Calculated properties

## SnHf<sub>2</sub>S<sub>6</sub> (P-3m1, trigonal)
evGW0 from PBE results
E<sub>g</sub>^dir (evGW₀): 2.82 eV

## EuRbBr<sub>3</sub> (Pnma, orthorhombic)
HSE results
calculated lowest direct bandgap: 3.27 eV

## Mn<sub>2</sub>NaN<sub>3</sub> (C2/m, monoclinic)
r²SCAN results
remark: the magnetic order is undecided
largest atomic magnetic moment: 2.95 Bohr magnetons
spontaneous magnetization: 0.00 T
Fermi-level spin polarization magnitude: 0.0 %
ferromagnetic stabilization energy relative to the lowest competing magnetic order: -3 meV per magnetic atom

## MgHoHO<sub>2</sub> (R3m, rhombohedral)
r²SCAN results
remark: 4f levels left out
calculated bandgap: 4.48 eV

## Al<sub>3</sub>RbTeO<sub>8</sub> (R-3m, rhombohedral)
r2SCAN+rVV10 results
volume: 15.1 Å^3/atom

## PbO (Pmn21)
HSE results
calculated lowest direct bandgap: 2.65 eV
experimental value: PbO (P4/nmm): smallest direct gap 2.84 eV (300 K, optical absorption)

## MnI2 (I-42d)
r2SCAN+U+rVV10 results
largest atomic magnetic moment: 4.50 Bohr magnetons
spontaneous magnetization: 0.00 T
ferromagnetic stabilization energy relative to the lowest competing magnetic order: -32.6 meV per magnetic atom
experimental value: MnI2 (trigonal, P-3m1): ordered moment 4.6 μB (for Mn, 1.3 K)

## Ruddlesden–Popper Fe<sub>2</sub>Sr<sub>3</sub>O<sub>5</sub>F<sub>2</sub>
r2SCAN+U results
calculated lowest direct bandgap: 2.65 eV

## GaTiF6 (R-3)
r²SCAN results
calculated lowest direct bandgap: 0.89 eV

## Cr<sub>3</sub>Tl<sub>2</sub>F<sub>9</sub> (P1, triclinic)
r2SCAN+U results
magnetic moment per atom: 0.00 μB per atom

## KC8Br (Pmmm)
r²SCAN results
density ρ: 2.33 g/cc
signed distance to the hull of all other phases (positive above): 39 meV/atom
cohesive energy (E<sub>coh</sub>): 6.67 eV atom⁻¹
electronic DOS g(E<sub>F</sub>): 0.00 per eV per atom

## SnIn<sub>3</sub>TeBr<sub>3</sub> (Pmm2, orthorhombic)
HSEsol results
magnetic moment per atom: 0.00 μB per atom

## CsPH<sub>2</sub> (P2<sub>1</sub>, monoclinic)
G0W0 from r2SCAN, before the exciton results
calculated E<sub>g</sub> (G0W0, no excitonic correction): 4.07 eV

## Mg<sub>2</sub>CN<sub>2</sub>Cl<sub>2</sub> (C2/m, monoclinic), ISPIN = 1
r²SCAN results
volume: 14.9 Å^3/atom

## Fe<sub>2</sub>Ag<sub>2</sub>TeSe<sub>3</sub> (C2, monoclinic)
r²SCAN results
largest atomic magnetic moment: 3.43 Bohr magnetons
spontaneous magnetization: 0.00 T
ferromagnetic stabilization energy relative to the lowest competing magnetic order: -408 meV per magnetic atom

## Li8PtO6 (R-3)
HSE results
calculated bandgap: 4.05 eV

## ordered As<sub>2</sub>Te<sub>0.5</sub>Se<sub>2.5</sub> (P-1, triclinic)
HSE results
calculated bandgap: 1.80 eV
experimental value: As2Te0.5Se2.5 (alloy, amorphous): optical gap 1.13 eV (298 K, photon energy where absorption coefficient is about 8 cm-1, optical transmission)

## YGd<sub>2</sub>S<sub>4</sub> (P4/mmm, tetragonal)
r²SCAN results
largest atomic magnetic moment: 6.99 Bohr magnetons
spontaneous magnetization: 0.00 T
Fermi-level spin polarization magnitude: 0.0 %
ferromagnetic stabilization energy relative to the lowest competing magnetic order: -9 meV per magnetic atom

## PdNi<sub>3</sub>Ti<sub>4</sub> (Amm2, orthorhombic)
r²SCAN results
ΔE<sub>f</sub>: -0.39 eV atom⁻¹

## Sn<sub>3</sub>Ca<sub>5</sub>H (I4/mcm, tetragonal)
r2SCAN+rVV10 results
largest atomic magnetic moment: 0.07 Bohr magnetons
spontaneous magnetization: 0.03 T
Fermi-level spin polarization magnitude: 16 %
ferromagnetic stabilization energy relative to the lowest competing magnetic order: 1 meV per magnetic atom

## InPdZr (P-62c, hexagonal)
GGA-PBE results
density ρ: 8.76 g/cc
signed distance to the hull of all other phases (positive above): -20 meV/atom
cohesive energy (E<sub>coh</sub>): 4.68 eV atom⁻¹
electronic DOS g(E<sub>F</sub>): 0.57 per eV per atom

## TlAuLa<sub>2</sub> (P4/mmm, tetragonal)
r²SCAN results
volume: 29.1 Å^3/atom

## AcTe2 (P4/nmm)
GGA-PBE results
magnetic moment per atom: 0.00 μB per atom

## Pd2CuZn (Fm-3m), no spin
r²SCAN results
ΔE<sub>f</sub>: -0.42 eV atom⁻¹

## La<sub>4</sub>O<sub>4</sub>Te<sub>3</sub>Br<sub>4</sub> (P2, monoclinic)
r2SCAN+rVV10 results
B<sub>0</sub>: 23 GPa

## Os<sub>2</sub>PbO<sub>6</sub> (Pnma, orthorhombic)
r²SCAN results
magnetic moment per atom: 0.00 μB per atom

## WTaB<sub>2</sub> (Amm2, orthorhombic)
r²SCAN results
density ρ: 14.91 g/cc
signed distance to the hull of all other phases (positive above): -15 meV/atom
cohesive energy (E<sub>coh</sub>): 7.72 eV atom⁻¹
electronic DOS g(E<sub>F</sub>): 0.33 per eV per atom

## orthorhombic LuF<sub>3</sub>
r²SCAN results
calculated lowest direct bandgap: 8.26 eV

## monoclinic MnAgF₄ (P2₁/c)
r2SCAN+U results
remark: the magnetic order is undecided
magnetic moment per atom: 0.67 μB per atom

## NaNi4O4F (I4/mmm)
HSE results
calculated lowest direct bandgap: 4.60 eV

## Gd<sub>2</sub>ONH (P3m1, trigonal)
r²SCAN results
magnetic moment per atom: 0.00 μB per atom

## Mg2MnO3 (P-3m1), double counting: following, kelvin: 600
PBEsol+DMFT at 600 K results
magnetic-ion contribution to the states at the poorer edge of the DMFT gap (0 if there is no gap or a wide band sets it): 0.0 %